Simulation summary

- ordered Al0.2Sc0.8N in No. 87: PET-OMat-S (machine-learned potential) bulk modulus K 200 GPa
- ScN in P63mc, on the lattice of InN: MACE-MPA-0+D3(BJ) (machine-learned potential) bulk modulus K 72 GPa; vs measured: ScN (Fm-3m): bulk modulus = 221 GPa (powder, synchrotron XRD in a diamond anvil cell to 53.9 GPa)
- HfZr5N6 in P2/m: PET-OMat-S (machine-learned potential) bulk modulus K 239 GPa
- Pt in Fm-3m: PET-OMat-S (machine-learned potential) bulk modulus K 250 GPa; vs measured: bulk modulus = 278.3 GPa (298 K, isothermal)
- Hf2 K1 La1 O6 in No. 25: MACE-MPA-0 (machine-learned potential) bulk modulus K 144 GPa
- Be1 Cd2 S2 Se1 in No. 156: DFT (PBEsol) bulk modulus K 62 GPa
- Al2 As4 In1 Lu1 in No. 123: PET-OMAD-S (machine-learned potential) bulk modulus K 76 GPa
- frankdicksonite (BaF2): DFT (LDA) bulk modulus K 73 GPa; vs measured: bulk modulus = 57 GPa
- Cd3 S3 Se2 Zn2 in No. 8: Stillinger-Weber (force field) bulk modulus K 64 GPa
- TiTaNb2Co4 in Amm2: PET-OMat-S (machine-learned potential) bulk modulus K 189 GPa
- Al2 Mo1 O6 in No. 162: DFT (PBEsol) bulk modulus K 249 GPa
- tsumoite (BiTe): PBE+D3 bulk modulus K 36 GPa
- RuCo4Si10 in I4/mmm: PET-OMat-S (machine-learned potential) bulk modulus K 164 GPa
- Co1 Ge2 Pd1 Si2 in No. 166: PET-OMat-S (machine-learned potential) bulk modulus K 118 GPa
- Co4 Fe2 Ge1 In1 in No. 166: SevenNet-0 (machine-learned potential) bulk modulus K 208 GPa
- fcc Ni: DFT (PBE) bulk modulus K 196 GPa; vs measured: bulk modulus = 187.6 GPa (0 K)
- Mo1 Nb3 Si8 in No. 10: PET-OMAD-S (machine-learned potential) bulk modulus K 167 GPa
- ordered Ge1.5Si1.5N4 in No. 146: PET-OMat-S+D3(BJ) (machine-learned potential) bulk modulus K 224 GPa
- Co2 O8 W1 Zr1 in No. 38: PET-OMat-S (machine-learned potential) (remark: not the ground state) bulk modulus K 49 GPa
- C2 Mg2 O3 S3 in No. 5: DFT (PBE) bulk modulus K 35 GPa
- bcc Fe in No. 229, at 2 GPa: DFT (r2SCAN) bulk modulus K 190 GPa; vs measured: Fe (bcc, Im-3m) at ambient pressure: bulk modulus = 160 GPa
- Sn1 Te2 Zn1 in No. 166: RPBE bulk modulus K 47 GPa
- ordered Ta0.5Nb0.5N in No. 51: SevenNet-l3i5 (machine-learned potential) bulk modulus K 325 GPa
- ordered Cd0.25Zn0.75O in No. 121: DFT (PBEsol) bulk modulus K 134 GPa
- Sr3PbF8 in Pm-3m: DFT (PBE) bulk modulus K 66 GPa
- Pd3Bi2Se2 in R-3m: SevenNet-l3i5 (machine-learned potential) bulk modulus K 69 GPa
- Lu2 S4 Zn1 in No. 227, on the lattice of Lu2CdS4: DFT (PBEsol) bulk modulus K 54 GPa
- B3 Ga1 P4 in No. 215: WC bulk modulus K 139 GPa
- Al2 Bi1 La1 O6 in No. 123: PET-OMat-S (machine-learned potential) bulk modulus K 190 GPa
- face-centered cubic Ru: r²SCAN+rVV10 bulk modulus K 343 GPa; vs measured: Ru (P63/mmc): bulk modulus = 316 GPa
- Ni1 Pt1 in No. 221: EAM (force field) (remark: doubtful: the cell is unstable against strain in DFT) bulk modulus K 207 GPa
- Ga2 P3 Tl1 in No. 119, on the lattice of TlIn2P3: DFT (LDA) bulk modulus K 34 GPa